First-principles data

formula	symmetry	case	theory	remark	computed energy band gap [eV]	measured
MoMnCa2Sb4	P-4m2, no. 115	under 6 GPa pressure	DFT-PBE	doubtful	0.00	-
AlInO3	R-3c, no. 167	-	DFT-HSE06	-	3.74	-
AlIn2As2Sb	P3m1, no. 156	under 6 GPa pressure	PBE0	-	1.10	-
Pt2TaY	Amm2, no. 38	-	DFT-PBEsol	-	0.00	-
zinc-blende ZnSe	F-43m	-	PBE+D3(BJ)	-	1.30	band gap 2.58 eV (298 K, direct)
ZrSiO4	P2, no. 3	-	DFT-r2SCAN	-	5.21	ZrSiO4 (I41/amd): band gap 7.1 eV (estimate from synchrotron-excited luminescence spectra)
CuPt-ordered InGaSb2	R3m	+2% biaxial strain in the (0001) plane, other dimensions held	WC	-	0.00	unstrained Ga0.5In0.5Sb (alloy, F-43m): band gap 0.34 eV
Cd5S2SeTe2	R3m, no. 160	uniaxial strain ε = -2.25% along [0001]	DFT-HSE06	-	0.95	-
InSc3N4	R-3m, no. 166	-	DFT-PBE	-	0.67	-
SnSi7	P-43m, no. 215	+1% isotropic strain within the (001) plane	PBE0	-	1.47	-
WSSe	R3m, no. 160	-	DFT (LDA)	-	0.77	WSSe (R3m): optical gap 1.84 eV (film, 1 layer, photoluminescence band centre)
ScB2N3	Fmm2, no. 42	-	rev-vdW-DF2	-	0.67	-
LuScO3	P2_1/m, no. 11	-	DFT-PBEsol	-	3.89	-
Ge2SbBiTe5	P3m1, no. 156	-	r2SCAN+rVV10	-	0.56	-
AuCs	Pm-3m, no. 221	-	DFT-PBEsol	-	0.69	optical gap 2.6 eV (CsCl type, 298 K)
ZnMgO2	Cmmm, no. 65	-0.8% isotropic strain within the (001) plane	PBE+D3	-	2.01	Mg0.5Zn0.5O (alloy): band gap 4.5 eV (film)
Al2GaAs3	P3m1, no. 156	+2.4% isotropic strain within the (0001) plane	GW (G0W0@PBE)	-	1.26	-
Bi4Fe2CaSr	P4mm, no. 99	-	DFT-PBE	not the ground state	0.00	-
C40 CrSi2	-	under 1.5 GPa pressure	GW (G0W0@PBE)	-	0.50	CrSi2 (C40 hexagonal, P6222) at ambient pressure: band gap 0.35 eV (indirect)
Al2InAs2Sb	Imm2, no. 44	-	DFT-HSE06	-	1.08	-
Si2CSn	Pmm2, no. 25	-	optB86b-vdW	-	0.00	-
NiPt2CoGe4	Pm, no. 6	-	DFT-PBEsol	-	0.00	-
zinc-blende GaP	-	uniaxial strain ε = -1% along [110]	PW91	-	1.50	unstrained GaP (F-43m): band gap 2.26 eV (approximate)
InScO3	R3c, no. 161	-	HSEsol	-	4.32	-
Ga3Mg3K2	R3m, no. 160	applied [11-20]–[1-100] shear of +3.38%	DFT-PBEsol	-	0.00	-
LaNaPI	P4/mmm, no. 123	-	GW (G0W0@PBE)	-	0.35	-
smithsonite (ZnCO3)	-	-1% isotropic strain within the (10-10) plane	HSE06@PBE	-	5.67	-
Cu2NiSnS4	I-4	-	DFT-PBEsol	-	0.00	Cu2NiSnS4 (phase not stated): optical gap 1.35 eV (direct, Cu-rich and Ni-poor film, Tauc plot)
alpha-NaS	-	-	HSE06@PBE	-	1.89	-
MnS	Cmc2_1, no. 36	uniaxial strain ε = +1.5% along [100]	DFT-HSE06	-	3.48	-
Hf2Mo2CN	Cmmm	+1% biaxial strain in the (010) plane	DFT-PBE	-	0.00	-
SnSi5C4Ge2	P3m1, no. 156	+2.4% strain along [1-100], no Poisson relaxation	GFN1-xTB (tight binding)	-	0.00	-